Calculated properties

When a (10-10)-oriented Co2 Ni1 Si6 surface (P-3m1) (d_slab = 13.2 Å) is calculated with MACE-MPA-0 (machine-learned potential), the surface energy is 1.64 J/m².
We ran SevenNet-0 (machine-learned potential) on a neutral O interstitial in NbO2 (I41/a) (24-atom cell, Nb-rich) and found that its formation energy is 2.10 eV.
We ran DFT-r2SCAN on a (010)-oriented ordered TiSi0.5Ge0.5 surface (P-6m2) (d_slab = 5.2 Å) and found that its density of states within about 0.2 eV of the Fermi level is 0.721 states/eV per atom.
When Cd3HgTe2S2 (Cm) is calculated with SevenNet-l3i5 (machine-learned potential), the formation energy is -0.41 eV per atom.
We ran DFT-PBE on a (010)-oriented Au1 In2 Sb3 surface (Imm2) (d_slab = 14.0 Å) and found that its work function is 4.61 eV.
When Cl-site S (next to 1 Mg and 2 Zn) in a sheet of Cl6 Mg2 Zn1 (1 in every 18 substituted) is calculated with DFT (LDA), the net spin moment of the cell is 1 μB and the largest spin moment on one atom is 0.692 μB.
We ran PBEsol+D3(BJ) on a (0001)-oriented hcp cadmium surface (d_slab = 10.6 Å) (remark: doubtful: it includes the strain energy of another functional's geometry) and found that its surface energy is 0.71 J/m². In experiments on Cd (phase not stated), the mean surface energy is 0.67 J/m² (573 K).
When Al (aluminum) (Fm-3m) is calculated with DFT-PBE, the volume is 16.5 Å³ per atom. In the lab, Al (Fm-3m) shows a volume of 16.60 Å³/atom (diffraction).